Calculated properties

We ran DFT (r2SCAN) on La$_2$Zn$_3$Al$_5$ (space group P$\bar{4}$m2) and found that its electrons per atom (filled shells, La 5d) is 2.6, its band centre from the Fermi level (filled shells, La 5d) is -2.17 eV, its electrons per atom (filled shells, La 4f) is 0.1, its band centre from the Fermi level (filled shells, La 4f) is -1.64 eV, its electrons per atom (filled shells, Zn 3d) is 9.9 and its band centre from the Fermi level (filled shells, Zn 3d) is -7.56 eV.
We ran DFT (r2SCAN) on Y5AgZn4 (space group P4/mmm) and found that its plasma frequency is 3.58 eV, its rms Fermi velocity is 3.59 ×10⁵ m/s, its resistivity times mean free path is 15.0 ×10⁻¹⁶ Ω m², its lowest plasma frequency is 3.12 eV, its highest plasma frequency is 3.79 eV and its resistivity times mean free path along best axis is 13.7 ×10⁻¹⁶ Ω m².
We ran hybrid DFT (HSE06) on C$_{22}$H$_{28}$N$_2$O$_4$ (space group P$\bar{1}$) and found that its calculated band gap is 3.5 eV.
We ran r2SCAN+U+rVV10 on BaHgMnBr$_4$ (space group P2$_1$/m) and found that its energy above hull is 129 meV/atom, its density is 4.96 g/cm³ and its formation energy with spin-orbit coupling is -1.492 eV/atom.
When Lu(SeO$_3$)F (space group P2$_1$/c) is calculated with DFT (r2SCAN), the bulk modulus is 75 GPa.
When Ni$_2$CoTe$_4$ (space group Imma) is calculated with DFT (r2SCAN), the mean Bader basin volume (Ni) is 14.3 Å³, the mean Bader basin volume (Co) is 11.9 Å³ and the mean Bader basin volume (Te) is 27.1 Å³.
When C$_{20}$H$_{26}$N$_{10}$O$_{14}$ (space group P$\bar{1}$) is calculated with hybrid DFT (HSE06), the calculated least direct gap is 2.94 eV and the calculated band gap with spin-orbit coupling is 2.94 eV.
When B8 barium monoxide is calculated with DFT (r2SCAN), the shear modulus is 29.7 GPa, the Young's modulus is 78.7 GPa, the Poisson ratio is 0.32, the density is 6.20 g/cm³, the hydrostatic bulk modulus is 74.3 GPa and the universal anisotropy index is 0.82. Experimentally, BaO (Fm-3m) has a Poisson's ratio of 0.297 (isotropic average of measured elastic constants) and a bulk modulus of 70.7 GPa (298 K, adiabatic). Experimentally, BaO (halite type, Fm-3m) has a density of 6.02 g/cm³. Experimentally, BaO (rock salt, Fm-3m) has a shear modulus of 36.7 GPa (280 K, adiabatic, Hill average of single-crystal constants, ultrasonic pulse).